Computed values

Task: estimate the rVV10 result for Ga2B4N5P (P3m1) (at the lattice parameters of Al2B4N5P).
Answer: density of states within about 0.4 eV of the Fermi energy 0.181 states/eV per atom

Task: estimate the DFT (PBEsol) result for PtNiSi2 (P21) ((001)-plane biaxial strain: +3%, cell clamped out of plane).
Answer: density of states within about 0.4 eV of the Fermi energy 0.305 states/eV per atom and ⟨σ_∥⟩ (tension positive) 10.84 GPa

Task: estimate the revPBE result for α-RhBi2.
Answer: density of states within about 0.4 eV of the Fermi energy 0.413 states/eV per atom

Task: estimate the WC result for VMnFe4 (P-6m2) (+3% equibiaxial strain in (0001)) (remark: doubtful: the average over energy may be far from the value at the Fermi level itself, and can even change the other way).
Answer: density of states within about 0.4 eV of the Fermi energy 1.218 states/eV per atom and degree of spin polarisation around E_F -3.47 %

Q: What does DFT (PBE) give for ullmannite (NiSbS) (+2.4% equibiaxial strain in (001))?
A: The density of states within about 0.4 eV of the Fermi energy is 0.453 states/eV per atom.

In experiments on unstrained Sr3Fe2O5Br2 (I4/mmm), the ordered moment is 4.08 μB (for Fe, 4 K, neutron powder diffraction).
Task: estimate the PBE+D3(BJ) result for Sr3Fe2O5Br2 (I4/mmm) (ε_[001] = +2.25%, uniaxial).
Answer: density of states within about 0.4 eV of the Fermi energy 0.337 states/eV per atom, degree of spin polarisation around E_F -26.49 %, largest atomic spin magnetic moment 3.272 Bohr magnetons, strain energy per atom 0.579 meV per atom and uniaxial stress σ (positive in tension) 0.638 GPa

Task: estimate the DFT (PBE) result for NbMn2 (P63/mmc) (ε_[11-20] = -1%, uniaxial).
Answer: density of states within about 0.4 eV of the Fermi energy 1.463 states/eV per atom, degree of spin polarisation around E_F 0.46 %, largest atomic spin magnetic moment 0.555 Bohr magnetons, strain energy per atom 0.827 meV per atom and uniaxial stress σ (positive in tension) -1.998 GPa

Task: estimate the DFT (PBEsol) result for Ti4Ni4GeSi3 (Pm).
Answer: density of states within about 0.4 eV of the Fermi energy 0.530 states/eV per atom

Task: estimate the DFT (PBE) result for LiSb2 (Pa-3).
Answer: density of states within about 0.4 eV of the Fermi energy 0.660 states/eV per atom

Task: estimate the optB88-vdW result for ZrCo6Ge3Si3 (P-6m2).
Answer: density of states within about 0.4 eV of the Fermi energy 0.659 states/eV per atom

Task: estimate the r²SCAN+rVV10 result for Ir2Al9 (P21/c) (-2.4% uniaxial strain along [001]).
Answer: density of states within about 0.4 eV of the Fermi energy 0.199 states/eV per atom

Task: estimate the MS2 result for NbTa2MoS8 (P-6m2) (remark: doubtful).
Answer: density of states within about 0.4 eV of the Fermi energy 0.480 states/eV per atom

In the lab, MnAu (distorted CsCl type, P4/mmm) shows an ordered moment of 3.5 μB (for Mn).
Q: What does LDA (VWN) give for CsCl-type MnAu?
A: The density of states within about 0.4 eV of the Fermi energy is 0.639 states/eV per atom and the largest atomic spin magnetic moment is 3.776 Bohr magnetons.

Task: estimate the DFT-LDA result for CdO (P3121) (on the lattice of HgO) (remark: doubtful).
Answer: density of states within about 0.4 eV of the Fermi energy 0.055 states/eV per atom

Q: What does r²SCAN+D3(BJ) give for RbAgCuBr4 (P4/nmm)?
A: The density of states within about 0.4 eV of the Fermi energy is 0.195 states/eV per atom.

Task: estimate the DFT-LDA result for CrFeCuGa (P4mm) (at 16 GPa).
Answer: density of states within about 0.4 eV of the Fermi energy 0.991 states/eV per atom and largest atomic spin magnetic moment 2.145 Bohr magnetons

Q: What does DFT (PBEsol) give for W2GeSiO8 (Cmm2)?
A: The density of states within about 0.4 eV of the Fermi energy is 0.282 states/eV per atom.

Q: What does PW91 give for Ti2VCN2 (C2/m) (-0.5% biaxial strain in the (100) plane)?
A: The density of states within about 0.4 eV of the Fermi energy is 0.436 states/eV per atom.

Q: What does LAK give for ScB12 (Fm-3m) (-1.5% biaxial strain in the (110) plane)?
A: The density of states within about 0.4 eV of the Fermi energy is 0.074 states/eV per atom, the strain energy per atom is 6.942 meV per atom and the ⟨σ_∥⟩ (tension positive) is -9.252 GPa.

Q: What does DFT-LDA give for SnMoSe4 (P-3m1) (at 1 GPa)?
A: The density of states within about 0.4 eV of the Fermi energy is 0.298 states/eV per atom.

Q: What does r2SCAN meta-GGA give for W3GeO8 (Pmmm)?
A: The density of states within about 0.4 eV of the Fermi energy is 0.378 states/eV per atom.

Task: estimate the DFT (PBEsol) result for Ta2Al3C4 (P63/mmc).
Answer: density of states within about 0.4 eV of the Fermi energy 0.141 states/eV per atom

Q: What does DFT-LDA give for Re3MoO12 (Im-3m) (remark: doubtful)?
A: The density of states within about 0.4 eV of the Fermi energy is 0.188 states/eV per atom.

Q: What does r2SCAN meta-GGA give for RbFe2S3 (Cmcm) (ε_[100] = +0.8%, uniaxial)?
A: The density of states within about 0.4 eV of the Fermi energy is 0.570 states/eV per atom, the degree of spin polarisation around E_F is 44.83 % and the largest atomic spin magnetic moment is 2.275 Bohr magnetons.

Task: estimate the DFT (PBE) result for NiPdRh4S8 (F-43m) (P = 3 GPa).
Answer: density of states within about 0.4 eV of the Fermi energy 0.599 states/eV per atom

Q: What does DFT (PBE) give for Ge2ScGa3S8 (C222)?
A: The density of states within about 0.4 eV of the Fermi energy is 0.208 states/eV per atom.

Q: What does DFT (PBEsol) give for HfCrSb2 (P-3m1) (+1% equibiaxial strain in (0001))?
A: The density of states within about 0.4 eV of the Fermi energy is 0.577 states/eV per atom, the largest atomic spin magnetic moment is 2.722 Bohr magnetons, the strain energy per atom is 1.286 meV per atom and the ⟨σ_∥⟩ (tension positive) is 0.904 GPa.

Task: estimate the DFT (PBEsol) result for Ta2WC3 (C2/m).
Answer: density of states within about 0.4 eV of the Fermi energy 0.361 states/eV per atom

Task: estimate the DFT (PBE) result for HfNb3O8 (Pmm2) (remark: doubtful).
Answer: density of states within about 0.4 eV of the Fermi energy 0.752 states/eV per atom

Task: estimate the DFT-LDA result for MnNi (Amm2) (ε = +3% along [010], all other strain components zero) (remark: doubtful: the average over energy may be far from the value at the Fermi level itself, and can even change the other way).
Answer: density of states within about 0.4 eV of the Fermi energy 1.153 states/eV per atom

Task: estimate the r2SCAN meta-GGA result for ScB5N6 (P3m1) (on the lattice of AlB5N6) (remark: doubtful: the average over energy may be far from the value at the Fermi level itself, and can even change the other way).
Answer: density of states within about 0.4 eV of the Fermi energy 0.097 states/eV per atom

Task: estimate the AM05 result for HfSnTe4 (Imma).
Answer: density of states within about 0.4 eV of the Fermi energy 0.532 states/eV per atom